DFT results

Crystal, Symmetry, Case, Theory, Remark, Result, experiment
calcium mercury tin telluride (Ca21HgSn6Te28), "R-3, rhombohedral", -, DFT (r2SCAN), -, density 4.85 g/cm3; E_hull (compound itself excluded from the hull) 37 meV atom⁻¹; atomisation energy per atom 3.74 eV/atom, -
ordered Rb2Se0.5S0.5, "P4/mmm, tetragonal", -, rev-vdW-DF2, -, density 3.09 g/cm3; E_hull (compound itself excluded from the hull) 3 meV atom⁻¹, -
HgCd3Cl4F4, "P-3m1, trigonal", -, HSE06+D3, -, enthalpy of formation -1.67 eV/atom, -
CaYAlSiO6, "Pc, monoclinic", -, DFT (r2SCAN), -, modulus of elasticity in shear 135 GPa; Young's modulus E 337 GPa, -
radium titanium oxide (Ra4TiO6), "Cmcm, orthorhombic", -, DFT (r2SCAN), -, magnetic moment 0.00 μB per atom, -
MgSnO2(OH)2, "Pm, monoclinic", -, r²SCAN+rVV10, -, K0 96 GPa, -
ZrTi7N8, Fm-3m, -, DFT (r2SCAN), -, modulus of elasticity in shear 189 GPa; Young's modulus E 465 GPa, -
scandium protactinium sulfide (ScPaS4), "C2/m, monoclinic", -, rev-vdW-DF2, -, enthalpy of formation -1.75 eV/atom, -
BN, "P3m1, trigonal", -, hybrid DFT (HSE06), -, computed minimum direct band gap 8.22 eV, "BN (hexagonal (h-BN), P63/mmc): smallest direct gap 6.45 eV (film, doped, 300 K, photocurrent excitation spectroscopy)"
K2PdS, P63/mmc, -, DFT (r2SCAN), -, volume 28.1 A^3/atom, -
Be2SnGeAs4, "P2221, orthorhombic", -, hybrid DFT (HSE06), -, computed minimum direct band gap 1.24 eV; computed fundamental gap including spin–orbit effects 1.12 eV, -
(110) Zn4PSe2I surface, "I-42m, tetragonal", -, DFT (r2SCAN), -, surface energy σ 0.42 J m-2, -
khatyrkite (CuAl2), -, -, DFT (r2SCAN), -, square root of the Fermi-surface average of v_F² 11.60 10⁵ m/s, -
Fe7Co16BeSn7P, I4mm, -, DFT (r2SCAN), -, maximum on-site magnetic moment 3.18 μB; magnetization 1.23 T; magnitude of the spin polarisation P at the Fermi energy 100 %; E(lowest non-FM order) − E(FM) 67 meV per magnetic atom, -
cobalt germanide (Co5Ge), "Cmme, orthorhombic", -, DFT (r2SCAN), -, maximum on-site magnetic moment 2.08 μB; magnetization 1.50 T; magnitude of the spin polarisation P at the Fermi energy 68 %; E(lowest non-FM order) − E(FM) 45 meV per magnetic atom, -
Li3Ti7Ir7Cu3Ga3Sb4, R3, -, DFT (r2SCAN), -, volume 15.3 A^3/atom, -
Ca7AgCu6O12Cl4, "P1, triclinic", -, r²SCAN+rVV10, -, magnetic moment 0.02 μB per atom, -
PrNi, Cmcm, (010) surface, DFT (r2SCAN), "on (010), with the saddle 0.01 eV below the gas", dissociative adsorption barrier of gas-phase NH3 (r2SCAN) 0.00 eV, -
Y2NiSn6, Cmmm, "(041) surface, no spin", DFT (r2SCAN), -, electron work function 3.94 eV, -
TiW2C3, P63/mmc, -, DFT (PBEsol), -, magnetic moment 0.00 μB per atom, -
(10-14) β-MoB2 surface, -, slab: large, DFT (r2SCAN), -, r²SCAN adsorption energy of F -1.38 eV, -
ZrWMn, Imma, (110) surface, DFT (r2SCAN), -, electron work function 3.77 eV, -
copper gold vanadium oxide (Cu2AuV3O12), "C2/c, monoclinic", -, r²SCAN+U, -, density 4.11 g/cm3; E_hull (compound itself excluded from the hull) 98 meV atom⁻¹, -
Pt5Si3, Pbam, -, DFT (r2SCAN), -, density 14.55 g/cm3; E_hull (compound itself excluded from the hull) 202 meV atom⁻¹; atomisation energy per atom 5.85 eV/atom; DOS(EF) 0.25 per eV per atom, -
ThHf2S6, P-31m, -, r²SCAN+D4, -, modulus of elasticity in shear 18 GPa; Young's modulus E 46 GPa, -
lithium molybdenum oxide (LiMoO2), "P-1, triclinic", -, HSE06 with spin-orbit coupling, -, "Eg,dir − Eg (HSE06+SOC) 0.12 eV; SOC-induced band gap narrowing (HSE06) 0.02 eV", -
Bi3IrSi4Te12, "R3, rhombohedral", -, hybrid DFT (HSE06), -, computed Eg 1.27 eV, -
Ba2CuPaO6, Fm-3m, -, DFT (r2SCAN), -, maximum on-site magnetic moment 0.95 μB; magnetization 0.00 T; E(lowest non-FM order) − E(FM) -56 meV per magnetic atom, -
Ir-In-Sn compound IrInSn, "F-43m, cubic", -, r²SCAN+rVV10, -, density 11.17 g/cm3; E_hull (compound itself excluded from the hull) 43 meV atom⁻¹; atomisation energy per atom 4.81 eV/atom; DOS(EF) 0.49 per eV per atom, -
tin oxide (SnO), "Pca21, orthorhombic", -, r²SCAN+rVV10, -, K0 20 GPa, SnO (P4/nmm): bulk modulus 35 GPa
lanthanum carbide (La2C), "R-3m, rhombohedral", -, r²SCAN+rVV10, -, enthalpy of formation -0.22 eV/atom, -
cesium lithium oxide (CsLiO), "Cmce, orthorhombic", -, optB86b-vdW, -, density 4.40 g/cm3; E_hull (compound itself excluded from the hull) 25 meV atom⁻¹, -